* scheelite SrWO4 (I41/a): r²SCAN+rVV10 volume 14.4 Å³/atom
* BaTl<sub>2</sub>Sb(111) surface (P4/mmm, No. 123): r²SCAN+rVV10 (remark: perhaps lowered by a distortion) surface energy 0.45 J/m2
* YAM (Y<sub>4</sub>Al<sub>2</sub>O<sub>9</sub>) (P2<sub>1</sub>/c, No. 14), compare: mixture: RPBE volume in RPBE 14.21 Å³ per atom, formation energy in RPBE -3.228 eV per atom [measured: volume 13.60 Å³/atom (293 K, diffraction)]
* orthorhombic perovskite scandium aluminate: HSE06 least vertical distance from the electrons' band to the next, near its edge, in HSE06, up to 5 eV 0.00 eV
* CdGeN2 (Pna21): derived from a search for surface states (r²SCAN) (remark: may differ on a face or cut of like energy) share of the crystal's semilocal gap that the face keeps 60 %
* HfRhSi (Pnma, No. 62): r2SCAN calculated band gap 0.00 eV
* Bi<sub>2</sub>AsS(01-15) surface (R-3m, No. 166): r²SCAN+rVV10 work function 4.37 eV
* CaMg<sub>28</sub>Cr<sub>2</sub>SnO<sub>32</sub> (Fmm2, No. 42): HSE06 density 3.84 g/cm³, energy above competing phases 133 meV/atom